{"formula": "Se2O5", "sg": "P21/c", "case": "arsenic-for-selenium substitution (AsSe)", "xc": "r²SCAN+rVV10, against HSE06's band edges", "trap depth of the deepest defect level, relative to the nearest band edge [eV]": 1.50, "acceptor CTL w.r.t. VBM [eV]": 1.50}
{"formula": "RbKTi4W10Bi2", "sg": "P4mm", "xc": "r²SCAN+rVV10", "⟨γ⟩_Wulff [J m⁻²]": 0.36, "area fraction of the dominant facet family in the Wulff shape [%]": 88, "flatness of the minimum-surface-energy crystal shape": 14.05, "elongation of the equilibrium crystal habit": 1, "particle sphericity from the Wulff construction": 0.37}
{"formula": "TiBi4Si2O12", "sg": "I-42d", "xc": "r2SCAN meta-GGA", "enthalpy of formation [eV/atom]": -2.2}
{"formula": "ZnRuMo8", "sg": "C2/m", "xc": "r2SCAN meta-GGA", "ρ [g/cm^3]": 10.13, "E_compound − E_competing phases [meV/atom]": 68, "E_coh per atom [eV/atom]": 5.25, "N(E_F) [per eV per atom]": 0.59}
{"formula": "P4O6", "sg": "P21/m", "case": "hydrogen interstitial (H_i)", "xc": "the study of a defect (r²SCAN+rVV10, against HSE06's band edges)", "mid-gap defect formation energy in the most favourable chemical-potential limit [eV]": 1.45}
{"formula": "Mg3ZnSe4", "sg": "P-43m", "xc": "HSEsol", "net magnetic moment μ [Bohr magnetons per atom]": 0.0}
{"formula": "LaLiGeS3", "sg": "Pnma", "xc": "r²SCAN+rVV10", "bulk elastic modulus [GPa]": 48}
{"formula": "Ho5Ir4Si10", "sg": "P4/mbm", "case": "face: (0 0 1)", "xc": "r2SCAN meta-GGA", "⟨γ⟩_Wulff [J m⁻²]": 1.59, "area fraction of the dominant facet family in the Wulff shape [%]": 43, "flatness of the minimum-surface-energy crystal shape": 1.01, "elongation of the equilibrium crystal habit": 1, "particle sphericity from the Wulff construction": 0.96, "formation energy of a 5-nanometer particle [eV/atom]": -0.741}
{"formula": "(11-20) Zn3IO6 surface", "sg": "R3", "xc": "r2SCAN meta-GGA", "surface formation energy [J m⁻²]": 0.6}
{"formula": "Ta3LaN6", "sg": "P21/m", "xc": "r2SCAN meta-GGA", "G [GPa]": 92, "Young's modulus E [GPa]": 240}
{"formula": "SmOBr", "sg": "P4/nmm", "xc": "r2SCAN meta-GGA", "remark": "4f moments left out", "net magnetic moment μ [Bohr magnetons per atom]": 0.0}
{"formula": "Sr3Ti2O7", "sg": "Pmm2", "xc": "r²SCAN+U", "enthalpy of formation [eV/atom]": -3.3}
{"formula": "GaBe2LiSe4", "sg": "I-4", "xc": "r2SCAN meta-GGA", "enthalpy of formation [eV/atom]": -1.0}
{"formula": "TcHg10SiSe4S8", "sg": "P1", "xc": "r²SCAN+rVV10", "max. atomic moment [Bohr magnetons]": 2.97, "spontaneous magnetization [T]": 0.00, "lowest energy among non-FM spin configurations, referenced to FM [meV per magnetic atom]": -21}
{"formula": "Ca15EuO32", "sg": "Amm2", "xc": "r2SCAN meta-GGA", "calculated electronic band gap [eV]": 0.5}
{"formula": "tetragonal YSF", "xc": "r2SCAN meta-GGA", "volume [Å^3/atom]": 16, "experimental value": "YSF (P63/mmc): volume 19.75 Å³/atom (diffraction)"}